crystal; space group; system; expt.; theory; remark; result
InAlPAs; P3m1; (112̄0) surface, 4.1 Å thick film; -; rev-vdW-DF2; -; E_vac − E_VBM 5.70 eV
Bi4AsTe4Cl; C2/m; sheet, 1 layer; -; PET-OMat-S+D3(BJ) (machine-learned potential); -; cleavage energy 0.41 J m⁻²
Al₇Te₁₀; R32; Si replacing Al (SiAl) (site 3 of 3), site fraction 1/14; -; DFT-PBEsol; -; "unit cell dimension a 14.41 Å; cell length c 17.68 Å; mean dopant-site bond length (CN = 4) 2.658 Å; relative variation of the volume per atom -0.777 %"
o-HfO₂; Pca2₁; (100) surface, 5.2 Å thick film; bulk HfO2 (monoclinic, P21/c): smallest direct gap 5.61 eV (powder, 300 K, diffuse reflectance); r2SCAN+rVV10; -; calculated smallest valence-to-conduction band gap at the same k-point 4.544 eV
InS; P6₃/mmc; two-dimensional structure, 2-layer-thick film; -; rev-vdW-DF2; -; conduction band minimum below the vacuum level 5.01 eV
HfZrN; Pmn2₁; -; -; DFT-PBE; -; D(E) averaged from about 0.2 eV below to about 0.2 eV above E_F 0.455 states/eV per atom
ZrTiCu2; Cm; -; -; DFT-r2SCAN; -; D(E) averaged from about 0.4 eV below to about 0.4 eV above E_F 0.958 states/eV per atom
α-LiAlO₂; R3̄m; (112̄0) surface, 8.4 Å thick film; -; PBE+D3(BJ); doubtful: it includes the strain energy of another functional's geometry; surface formation energy 2.77 J m⁻²
cubic SrTiO₃; Pm3̄m; Ba replacing Sr (BaSr), site fraction 1/8; -; DFT-PBE; -; ΔE_sub 0.37 eV
GeSi₅N₈; I4̄; neutral missing Si atom (VSi) (site 1 of 2), periodic cell with 28 atoms; -; DFT-PBEsol; -; "net spin magnetization integrated over the cell 4 μ_B; maximum atom-resolved spin moment 0.451 μ_B"
Ga₄ScAl₃P₈; Fmm2; -; -; PET-MAD-S 1.6 (machine-learned potential); -; volume 21.1 Å3/atom
HfCoNiSi₂; C2/m; neutral antisite Co on the Hf sublattice (CoHf), 30-atom host supercell, chemical potentials taken from the elemental phases; -; DFT-PBEsol; -; formation energy E_f 3.61 eV